Simulation summary

compound & space group & functional & volume [Å³/atom] & experiment \\
\hline
BaZn$_2$Ga$_2$ & P4/nmm, No. 129 & PET-OMat-S (machine-learned potential) & 22.9 & - \\
zinc-blende AlP & F-43m & GGA-PBE & 20.9 & - \\
ordered LiTa$_{0.5}$Nb$_{0.5}$O$_3$ & R$\bar{3}$, No. 148 & SevenNet-0 (machine-learned potential) & 11.0 & - \\
rock-salt PbTe & Fm-3m & GGA-PBE & 35.3 & volume 33.61 Å³/atom (298 K, diffraction) \\
ordered CdS$_{0.5}$Te$_{0.25}$Se$_{0.25}$ & Pm, No. 6 & r²SCAN & 28.5 & - \\
W$_2$HfSnS$_8$ & Pmm2, No. 25 & LDA & 19.1 & - \\
ordered Ba$_{0.5}$Sr$_{0.5}$TiO$_3$ & Fm$\bar{3}$m, No. 225 & MACE-MPA-0+D3(BJ) (machine-learned potential) & 12.5 & - \\
HgZnSSe & P3m1 & Stillinger-Weber (force field) & 24.0 & - \\
BaSrZrTiO6 & I-4 & GGA-PBEsol & 13.2 & - \\
rock-salt scandium mononitride & - & GGA-PBE & 11.5 & volume 11.46 Å³/atom (diffraction) \\
WC-type niobium mononitride & P$\bar{6}$m2, No. 187 & PET-OMAD-S (machine-learned potential) & 10.7 & volume 10.44 Å³/atom (diffraction) \\
ordered In$_{0.5}$Al$_{0.5}$N & R3m, No. 160 & PBEsol+D3 & 12.9 & - \\